Computed values

Calculations on a sheet of Sn2Ge2P2IBr with DFT-PBEsol yield a length of lattice vector a of 3.865 angstrom, a b of 4.490 angstrom, an average nearest-neighbor distance of 2.599 angstrom and a height difference Δz between the highest and lowest atoms of 9.136 angstrom.

With DFT-PBE, we obtain for YAlO3 in I4/mcm a length of lattice vector a of 5.242 angstrom, a unit-cell edge length c of 7.466 angstrom, a mass per unit volume of 5.305 g/cm³ and an average nearest-neighbor distance of 1.977 angstrom. In experiments on YAlO3 (orthorhombic, Pnma), the density is 5.35 g/cm³ (single crystal, undoped).

Calculations on orthorhombic Ag2 Ni1 Sn1 in Pmn2₁, No. 31 (biaxial ε∥ = -1.6%, (010) plane) with DFT-PBEsol yield a length of lattice vector a of 4.484 angstrom, a b of 4.948 angstrom, a unit-cell edge length c of 5.768 angstrom, a mass per unit volume of 10.20 g/cm³, an average nearest-neighbor distance of 2.738 angstrom and a shortest Ag–neighbor distance in the first coordination shell of 2.754 angstrom.

With DFT-PBE, we obtain for hexagonal Ni₂In a length of lattice vector a of 4.319 angstrom, a unit-cell edge length c of 5.257 angstrom, a mass per unit volume of 9.082 g/cm³ and an average nearest-neighbor distance of 2.538 angstrom. Measurements on it find a = 4.179, c = 5.131 Å (β, Ni2In type).

Calculations on tetragonal B2 Ir3 Pt3 Ti2 in P4mm, No. 99 with DFT-PBE yield a length of lattice vector a of 3.912 angstrom, a unit-cell edge length c of 9.597 angstrom, a mass per unit volume of 14.47 g/cm³, an average nearest-neighbor distance of 2.196 angstrom, a shortest Ir–neighbor distance in the first coordination shell of 1.980 angstrom and a longest Ir–X distance (X = first-shell neighbor) of 2.127 angstrom.

With DFT-PBE, we obtain for orthorhombic Au1 In2 Ni9 in Cmmm, No. 65 (pressure: 6 GPa) a length of lattice vector a of 5.217 angstrom, a b of 15.65 angstrom, a unit-cell edge length c of 3.681 angstrom, a mass per unit volume of 10.55 g/cm³, an average nearest-neighbor distance of 2.593 angstrom and an average distance from the Ni site to its 12 nearest neighbors of 2.607 angstrom.

With DFT-PBE, we obtain for orthorhombic ordered In₀.₅Ga₀.₅Se₀.₇₅Te₀.₁₂₅S₀.₁₂₅ in Amm2, No. 38 a length of lattice vector a of 6.427 angstrom, a b of 11.59 angstrom, a unit-cell edge length c of 11.61 angstrom, a mass per unit volume of 5.268 g/cm³ and an average nearest-neighbor distance of 2.634 angstrom.

Calculations on orthorhombic Hf2 Nb1 O8 Zr1 in Pmm2, No. 25 (+2% uniaxial deformation along [100]) with DFT-PBEsol yield a length of lattice vector a of 3.627 angstrom, a b of 3.517 angstrom, a unit-cell edge length c of 10.18 angstrom, a mass per unit volume of 8.560 g/cm³, an average nearest-neighbor distance of 2.057 angstrom and a shortest Zr–neighbor distance in the first coordination shell of 2.063 angstrom.

Calculations on monoclinic Br6 Pb1 Rb2 Sr1 in P2₁/c, No. 14 (-2.4% uniaxial deformation along [100]) with DFT-PBE yield a length of lattice vector a of 11.35 angstrom, a b of 8.161 angstrom, a unit-cell edge length c of 8.520 angstrom, a mass per unit volume of 3.977 g/cm³, an average nearest-neighbor distance of 3.125 angstrom and a shortest Rb–neighbor distance in the first coordination shell of 3.448 angstrom.

Calculations on cubic ordered Ge₀.₁₂₅Si₀.₈₇₅ in P4̄3m, No. 215 with DFT-PBEsol yield a length of lattice vector a of 5.458 angstrom, a mass per unit volume of 2.750 g/cm³, an average nearest-neighbor distance of 2.359 angstrom, a shortest Ge–neighbor distance in the first coordination shell of 2.388 angstrom and a longest Ge–X distance (X = first-shell neighbor) of 2.388 angstrom.

Calculations on tetragonal Bi1 Ca2 in I4/mmm, No. 139 with DFT-PBE yield a length of lattice vector a of 4.864 angstrom, a unit-cell edge length c of 17.03 angstrom, a mass per unit volume of 4.766 g/cm³ and an average nearest-neighbor distance of 3.275 angstrom. When it is measured, a = 4.72, c = 16.54 Å (diffraction).

Calculations on hexagonal ordered Na₀.₅Li₀.₅S in P6₃/mmc, No. 194 (+0.8% uniaxial deformation along [11̄00]) with DFT-PBEsol yield a length of lattice vector a of 4.153 angstrom, a unit-cell edge length c of 10.31 angstrom, a mass per unit volume of 2.040 g/cm³, an average nearest-neighbor distance of 2.425 angstrom, a shortest Li–neighbor distance in the first coordination shell of 2.612 angstrom and a longest Li–X distance (X = first-shell neighbor) of 2.629 angstrom.

Calculations on monoclinic ordered In₀.₁₂₅Ga₀.₈₇₅Se₀.₅S₀.₅ in Cm, No. 8 with PBE+D3(BJ) yield a length of lattice vector a of 32.36 angstrom, a b of 3.707 angstrom, a unit-cell edge length c of 6.428 angstrom, a mass per unit volume of 4.599 g/cm³, an average nearest-neighbor distance of 2.407 angstrom and a lattice parameter β (conventional cell) of 101.4 deg.

Calculations on monoclinic ordered Zr₀.₅Ti₀.₅Si₂ in C2/m, No. 12 with DFT-PBEsol yield a length of lattice vector a of 13.97 angstrom, a b of 3.604 angstrom, a unit-cell edge length c of 7.215 angstrom, a mass per unit volume of 4.596 g/cm³, an average nearest-neighbor distance of 2.511 angstrom and a lattice parameter β (conventional cell) of 90.08 deg.

With DFT-PBE, we obtain for orthorhombic Ag2 O2 Pd1 in Immm, No. 71 (biaxial ε∥ = +2.4%, (001) plane) a length of lattice vector a of 3.118 angstrom, a b of 4.675 angstrom, a unit-cell edge length c of 9.927 angstrom, a mass per unit volume of 8.129 g/cm³, an average nearest-neighbor distance of 2.177 angstrom and a shortest Pd–neighbor distance in the first coordination shell of 2.070 angstrom. Measurements on Ag2 O2 Pd1 (Immm) find a = 3.008, b = 4.555, c = 9.898 Å (diffraction, on the paper's own axes).

With PBE+D3(BJ), we obtain for demicheleite-(Cl) (bismuth thiochloride) a length of lattice vector a of 7.779 angstrom, a b of 3.987 angstrom, a unit-cell edge length c of 9.779 angstrom, a mass per unit volume of 6.055 g/cm³ and an average nearest-neighbor distance of 2.730 angstrom. As measured, BiSCl (Pnma) has a = 7.7, b = 4, c = 9.87 Å (diffraction, on the paper's own axes) and a density of 6.04 g/cm³ (298 K, X-ray).

With DFT-PBE, we obtain for PtNi3Ge4 in Pm (+0.5% biaxial strain in the (100) plane) a length of lattice vector a of 5.439 angstrom, a b of 3.582 angstrom, a unit-cell edge length c of 6.006 angstrom, a mass per unit volume of 9.389 g/cm³, an average nearest-neighbor distance of 2.396 angstrom and a shortest Pt–neighbor distance in the first coordination shell of 2.459 angstrom.

Calculations on tetragonal Mn1 Pt1 in P4/mmm, No. 123 (biaxial ε∥ = +0.5%, (110) plane) with DFT-PBEsol (remark: not the ground state) yield a length of lattice vector a of 2.864 angstrom, a unit-cell edge length c of 3.538 angstrom, a mass per unit volume of 14.30 g/cm³, an average nearest-neighbor distance of 2.681 angstrom, a shortest Mn–neighbor distance in the first coordination shell of 2.681 angstrom and a longest Mn–X distance (X = first-shell neighbor) of 2.864 angstrom. In the lab, unstrained Mn1 Pt1 (P4/mmm) shows a = 2.827, c = 3.669 Å (diffraction).

Calculations on HfTi2 in C2/m with DFT-PBE yield a length of lattice vector a of 10.94 angstrom, a b of 3.061 angstrom, a unit-cell edge length c of 7.070 angstrom, a mass per unit volume of 7.926 g/cm³, an average nearest-neighbor distance of 2.923 angstrom and a lattice parameter β (conventional cell) of 103.8 deg.

With DFT-PBEsol, we obtain for 39R-carborundum (+1.5% uniaxial deformation along [0001]) a length of lattice vector a of 3.077 angstrom, a unit-cell edge length c of 99.70 angstrom, a mass per unit volume of 3.177 g/cm³, an average nearest-neighbor distance of 1.890 angstrom, a shortest Si–neighbor distance in the first coordination shell of 1.889 angstrom and a longest Si–X distance (X = first-shell neighbor) of 1.915 angstrom. Experimentally, unstrained SiC (33R, R3m) has a = 3.08, c = 83.1 Å. Experimentally, unstrained SiC (6H, P63mc) has a density of 3.22 g/cm³ (ceramic, 298 K, hot-pressed SiC-N grade, minor sintering additives, about 0.6 wt% O).

Calculations on tetragonal Ni1 Zr2 in I4/mcm, No. 140 (biaxial ε∥ = +1.2%, (001) plane) with DFT (LDA) yield a length of lattice vector a of 6.444 angstrom, a unit-cell edge length c of 5.025 angstrom, a mass per unit volume of 7.676 g/cm³, an average nearest-neighbor distance of 2.652 angstrom, a shortest Zr–neighbor distance in the first coordination shell of 2.721 angstrom and a longest Zr–X distance (X = first-shell neighbor) of 3.414 angstrom. In the lab, unstrained Ni1 Zr2 (I4/mcm) shows a density of 7.234 g/cm³ (single crystal, 293 K). In the lab, unstrained Ni1 Zr2 (I4/mcm) shows a = 6.477, c = 5.241 Å.

Calculations on c-boron nitride with DFT-PBE yield a length of lattice vector a of 3.626 angstrom, a mass per unit volume of 3.459 g/cm³, an average nearest-neighbor distance of 1.570 angstrom, a shortest B–neighbor distance in the first coordination shell of 1.570 angstrom and a longest B–X distance (X = first-shell neighbor) of 1.570 angstrom. Experiment gives it a = 3.615 Å (cubic (fcc)) and a density of 3.48 g/cm³ (cubic, theoretical full density).

With DFT-r2SCAN, we obtain for orthorhombic Co1 Nb1 Pd1 Y1 in Amm2, No. 38 (pressure: 6 GPa) a length of lattice vector a of 4.033 angstrom, a b of 3.213 angstrom, a unit-cell edge length c of 10.58 angstrom, a mass per unit volume of 8.410 g/cm³, an average nearest-neighbor distance of 2.637 angstrom and an average distance from the Pd site to its 11 nearest neighbors of 2.843 angstrom.

With DFT-PBE, we obtain for wurtzite Si₀.₅Ge₀.₅ a length of lattice vector a of 3.941 angstrom, a unit-cell edge length c of 6.505 angstrom, a mass per unit volume of 3.822 g/cm³, an average nearest-neighbor distance of 2.418 angstrom, a shortest Si–neighbor distance in the first coordination shell of 2.418 angstrom and a longest Si–X distance (X = first-shell neighbor) of 2.435 angstrom.

Calculations on trigonal K4 O6 Sb1 Ta1 in P3, No. 143 (-3% uniaxial deformation along [0001]) with DFT-PBE yield a length of lattice vector a of 6.132 angstrom, a unit-cell edge length c of 6.391 angstrom, a mass per unit volume of 4.429 g/cm³, an average nearest-neighbor distance of 2.193 angstrom, a shortest K–neighbor distance in the first coordination shell of 2.541 angstrom and a longest K–X distance (X = first-shell neighbor) of 3.569 angstrom.

Calculations on Rb4KNaAu2O2 in P4/mmm (-1.5% biaxial strain in the (001) plane) with DFT-PBEsol yield a length of lattice vector a of 5.467 angstrom, a unit-cell edge length c of 9.659 angstrom, a mass per unit volume of 4.773 g/cm³, an average nearest-neighbor distance of 2.753 angstrom, a shortest K–neighbor distance in the first coordination shell of 2.597 angstrom and a longest K–X distance (X = first-shell neighbor) of 2.597 angstrom.

With DFT (LDA), we obtain for Zr6NiTe2 in P-62m a length of lattice vector a of 7.597 angstrom, a unit-cell edge length c of 3.636 angstrom, a mass per unit volume of 7.870 g/cm³, an average nearest-neighbor distance of 2.774 angstrom, a shortest Ni–neighbor distance in the first coordination shell of 2.571 angstrom and a longest Ni–X distance (X = first-shell neighbor) of 2.571 angstrom.

Calculations on hexagonal ordered ScGa₀.₅Al₀.₅O₃ in P6̄m2, No. 187 (pressure: 8 GPa) with DFT (LDA) yield a length of lattice vector a of 3.191 angstrom, a unit-cell edge length c of 11.35 angstrom, a mass per unit volume of 4.690 g/cm³, an average nearest-neighbor distance of 1.898 angstrom, a shortest O–neighbor distance in the first coordination shell of 1.818 angstrom and a longest O–X distance (X = first-shell neighbor) of 2.083 angstrom.

With DFT-PBE, we obtain for TiCoSi in P-62m (-3% uniaxial strain along [1-100]) a length of lattice vector a of 5.898 angstrom, a unit-cell edge length c of 3.754 angstrom, a mass per unit volume of 5.837 g/cm³, an average nearest-neighbor distance of 2.388 angstrom, a shortest Ti–neighbor distance in the first coordination shell of 2.554 angstrom and a longest Ti–X distance (X = first-shell neighbor) of 3.093 angstrom.

With rev-vdW-DF2, we obtain for trigonal C3 Ge1 Sn4 in P3m1, No. 156 (+0.75% uniaxial deformation along [0001]) a length of lattice vector a of 3.710 angstrom, a unit-cell edge length c of 12.79 angstrom, a mass per unit volume of 6.357 g/cm³, an average nearest-neighbor distance of 2.262 angstrom, a shortest Ge–neighbor distance in the first coordination shell of 2.557 angstrom and a longest Ge–X distance (X = first-shell neighbor) of 2.690 angstrom.

Calculations on rhombohedral ordered AlP₀.₅As₀.₅ in R3m, No. 160 (pressure: 6 GPa) with DFT-PBEsol yield a length of lattice vector a of 3.856 angstrom, a unit-cell edge length c of 18.89 angstrom, a mass per unit volume of 3.273 g/cm³, an average nearest-neighbor distance of 2.342 angstrom, a shortest P–neighbor distance in the first coordination shell of 2.321 angstrom and a longest P–X distance (X = first-shell neighbor) of 2.342 angstrom.

Calculations on orthorhombic ordered Sn₀.₇₅Ge₀.₂₅O₂ in Immm, No. 71 (+0.75% uniaxial deformation along [010]) with DFT-PBE yield a length of lattice vector a of 6.295 angstrom, a b of 6.761 angstrom, a unit-cell edge length c of 6.737 angstrom, a mass per unit volume of 6.449 g/cm³, an average nearest-neighbor distance of 1.996 angstrom and a shortest Sn–neighbor distance in the first coordination shell of 2.049 angstrom.